{"compound": "calomel (mercurous chloride)", "method": "r²SCAN+rVV10", "cell volume per atom [Å^3/atom]": 27, "experiment": "volume 27.35 Å³/atom (diffraction)"}
{"compound": "trigonal selenium", "space_group": "P3221", "system": "-2.25% axial strain in the [11-20] direction", "method": "MACE-MPA-0+D3(BJ) (machine-learned potential)", "remark": "doubtful: it relaxed to a cell whose proportions differ from the given one's by over 8%", "cell volume per atom [Å^3/atom]": 28, "experiment": "unstrained Se (P3221): volume 27.10 Å³/atom (diffraction)"}
{"compound": "GaN2Y", "space_group": "P4/mmm", "method": "GGA-PBEsol", "cell volume per atom [Å^3/atom]": 12}
{"compound": "F4MnTl2", "space_group": "P4122", "method": "PBE+U", "cell volume per atom [Å^3/atom]": 21}
{"compound": "La5Si3", "space_group": "I4/mcm", "method": "MACE-MPA-0 (machine-learned potential)", "cell volume per atom [Å^3/atom]": 28, "experiment": "volume 28.05 Å³/atom (diffraction)"}
{"compound": "La2WS6", "space_group": "R-3", "system": "at 4.5 GPa", "method": "GGA-PBE", "cell volume per atom [Å^3/atom]": 21}
{"compound": "lithium monoboride (LiB)", "space_group": "P63/mmc", "method": "GGA-PBEsol", "cell volume per atom [Å^3/atom]": 11}
{"compound": "AsCd2Cl", "space_group": "P3m1", "system": "at a pressure of 4.5 GPa", "method": "PET-OMat-S (machine-learned potential)", "cell volume per atom [Å^3/atom]": 26}
{"compound": "gallium phosphide (GaP)", "space_group": "R-3m", "system": "+3.6% (0001) biaxial strain", "method": "r²SCAN", "cell volume per atom [Å^3/atom]": 22, "experiment": "unstrained GaP (F-43m): volume 20.24 Å³/atom (diffraction)"}
{"compound": "Al3Co", "space_group": "Pm-3m", "method": "GGA-PBE", "cell volume per atom [Å^3/atom]": 14}
{"compound": "MoN2Ta", "space_group": "P-3m1", "system": "+1.6% (10-10) biaxial strain", "method": "LAK", "cell volume per atom [Å^3/atom]": 11}
{"compound": "BaTaO3", "space_group": "Pm-3m", "system": "-2% biaxial strain in the (111) plane", "method": "r²SCAN", "cell volume per atom [Å^3/atom]": 13}
{"compound": "ISbTa", "space_group": "P-6m2", "method": "PBE+D3(BJ)", "cell volume per atom [Å^3/atom]": 25}
{"compound": "ordered Sn0.25Si0.25Ge0.5", "space_group": "Pmm2", "method": "GGA-PBE", "cell volume per atom [Å^3/atom]": 26}
{"compound": "ordered Hg0.5Zn0.5S", "space_group": "P4/mmm", "method": "GGA-PBEsol", "cell volume per atom [Å^3/atom]": 18}
{"compound": "MnNi", "space_group": "P-6m2", "method": "GGA-PBEsol", "remark": "not the ground state; doubtful", "cell volume per atom [Å^3/atom]": 10, "experiment": "MnNi (P4/mmm): volume 11.89 Å³/atom (diffraction)"}
{"compound": "BInSb2", "space_group": "P3m1", "system": "-0.8% (11-20) biaxial strain", "method": "MACE-MPA-0 (machine-learned potential)", "cell volume per atom [Å^3/atom]": 26}
{"compound": "rock-salt HfC", "space_group": "Fm-3m", "system": "-1% uniaxial strain along [001]", "method": "GGA-PBE", "cell volume per atom [Å^3/atom]": 12}
{"compound": "epsilon-Ag3Sn", "space_group": "Pmmn", "system": "+4.5% (010) biaxial strain", "method": "PET-MAD-S 1.6 (machine-learned potential)", "cell volume per atom [Å^3/atom]": 20, "experiment": "unstrained Ag3Sn (Pmmn): volume 18.49 Å³/atom (diffraction)"}
{"compound": "ordered MoS0.25Se1.75", "space_group": "Pm", "method": "GFN1-xTB (tight binding)", "remark": "doubtful: it relaxed to a cell whose proportions differ from the given one's by over 8%", "cell volume per atom [Å^3/atom]": 20}
{"compound": "rock-salt vanadium carbide", "method": "GGA-PBE", "cell volume per atom [Å^3/atom]": 9, "experiment": "volume 9.14 Å³/atom (diffraction)"}
{"compound": "Ni2NBr", "space_group": "P3m1", "system": "at 15 GPa", "method": "GGA-PBEsol", "cell volume per atom [Å^3/atom]": 12}
{"compound": "Hf2Nb", "space_group": "P-3m1", "method": "GGA-PBE", "cell volume per atom [Å^3/atom]": 21}
{"compound": "CuO4Sn3", "space_group": "P4mm", "system": "at a pressure of 3 GPa", "method": "DFT-LDA", "cell volume per atom [Å^3/atom]": 15}
{"compound": "AlGaNP", "space_group": "Pmm2", "system": "-1.5% axial strain in the [100] direction", "method": "PET-OMAD-S (machine-learned potential)", "cell volume per atom [Å^3/atom]": 15}
{"compound": "AuIn2Sn2", "space_group": "C2/c", "method": "r²SCAN", "cell volume per atom [Å^3/atom]": 25}
{"compound": "zinc germanium nitride (ZnGeN2)", "space_group": "R3m", "system": "+1.6% (0001) biaxial strain", "method": "PET-MAD-S 1.6 (machine-learned potential)", "cell volume per atom [Å^3/atom]": 12, "experiment": "unstrained ZnGeN2 (Pna21): volume 11.40 Å³/atom (diffraction)"}
{"compound": "Ge6SSe2Te3", "space_group": "C2/m", "system": "at a pressure of 1.5 GPa", "method": "vdW-DF-cx", "cell volume per atom [Å^3/atom]": 24}
{"compound": "cobalt monoboride (CoB)", "space_group": "Pnma", "system": "+2.4% axial strain in the [010] direction", "method": "GGA-PBE", "cell volume per atom [Å^3/atom]": 8, "experiment": "unstrained CoB (Pnma): volume 7.86 Å³/atom (diffraction)"}
{"compound": "Al2Co", "space_group": "P-3m1", "method": "GGA-PBEsol", "cell volume per atom [Å^3/atom]": 13}
{"compound": "trigonal tellurium", "space_group": "P3121", "system": "+0.75% (0001) biaxial strain", "method": "SevenNet-l3i5+D3(BJ) (machine-learned potential)", "cell volume per atom [Å^3/atom]": 32, "experiment": "unstrained Te (P3121): volume 33.94 Å³/atom (diffraction)"}
{"compound": "D022 tantalum trialuminide", "method": "r²SCAN", "cell volume per atom [Å^3/atom]": 16, "experiment": "volume 15.75 Å³/atom (293 K, diffraction)"}